Simulation summary

N1 Zr6 in P3̄1m / DFT-r2SCAN / volume per atom 20.7 Å³/atom
Li1 Mo1 Zr2 in P4/mmm / PET-OMat-S (machine-learned potential) / G_VRH 22.15 GPa / modulus of elasticity (Hill average) 58.92 GPa / elastic modulus C11 153.1 GPa / elastic modulus C12 56.67 GPa / elastic modulus C13 42.28 GPa / elastic modulus C33 45.26 GPa
RbNiO6I in P312 / DFT-PBEsol (remark: doubtful) / harmonic mean of the directional hole effective masses 4.171 m₀
Co3 Ga1 in Fm3̄m / MACE-MPA-0 (machine-learned potential) / G_VRH 62.39 GPa / modulus of elasticity (Hill average) 169.4 GPa / elastic modulus C11 223.1 GPa / elastic modulus C12 186.7 GPa / elastic modulus C44 132.9 GPa / ν (Hill average) 0.358
iron monoaluminide in Pm3̄m, uniaxially strained by +2% along [110] / DFT-r2SCAN / volume per atom 11.6 Å³/atom [expt.: unstrained FeAl (Pm-3m): volume = 12.32 Å³/atom (diffraction)]
Al3 Cu1 Ir1 Pt1 in Pmm2 / DFT-r2SCAN / theoretical density 8.984 g/cc / avg. NN distance r_NN 2.454 Å / a-axis lattice constant 4.042 Å / b-axis lattice constant 4.159 Å / unit cell dimension c 5.848 Å / average distance from the Ir site to its 10 nearest neighbors 2.790 Å
Zn2LiGaSe4 in Amm2 / DFT-HSE06 / onset energy of strong light absorption (abs. coeff. 10/μm) 3.270 eV / R at 589 nm 19.46 % / 589 nm refractive index 2.576 / Im(ñ) at 589 nm 0.081 / 193 nm refractive index 2.551 / Im(ñ) at 193 nm 1.891
As2 Te1 Zn1 in R3m, (0001) plane strained biaxially by +1% / HSE06+D3 / computed lowest direct bandgap 1.107 eV / harmonic mean of the directional hole effective masses 0.303 m₀ / strain-induced change in total energy 1.672 meV/atom / half-trace of the in-plane stress tensor (compression negative) 1.141 GPa
Sr3Al2O6 in I4/mmm / HSE06+BSE / E_b (lowest direct exciton) 0.803 eV / RI at 589 nm (incl. excitons) 1.876 [expt.: Sr3Al2O6 (phase not stated): refractive index = 1.728 (at 589 nm)]
S3 Sb4 in R3̄m, (0001) plane strained biaxially by -1.5% / r2SCAN+D3(BJ) / a-axis lattice constant 3.956 Å / unit cell dimension c 80.99 Å / theoretical density 5.295 g/cc / avg. NN distance r_NN 2.745 Å / smallest first-neighbour distance of sulfur 2.664 Å / longest S bond length in the first coordination shell 2.898 Å
rock-salt indium(III) phosphide in Fm3̄m, uniaxially strained by +1.6% along [110] / DFT-PBEsol / average DOS within approximately ±0.2 eV of the Fermi level 0.529 states/eV per atom / mean carrier speed at the Fermi energy 7.456 10⁵ m/s / strain-induced change in total energy 1.547 meV/atom / uniaxial normal stress (compression negative) 1.439 GPa
Hf1 S12 Se4 Ta1 W6 in Imm2 / GFN1-xTB (tight binding) / computed band-gap energy 0.00 eV
Ti5 W2 in I4/mmm / PET-OMat-S (machine-learned potential) / compression modulus 121 GPa
Ir1 Re3 in Pm3̄m / HSE12 / computed band-gap energy 0.00 eV
B1 K3 Sb2 in C2/c, in the K₃BAs₂ lattice / WC / harmonic mean of the directional hole effective masses 0.595 m₀
Al2 Co3 Mn1 in P4/mmm / SevenNet-l3i5 (machine-learned potential) (remark: without LO-TO splitting) / maximum zone-center phonon frequency (no LO-TO splitting) 393 1/cm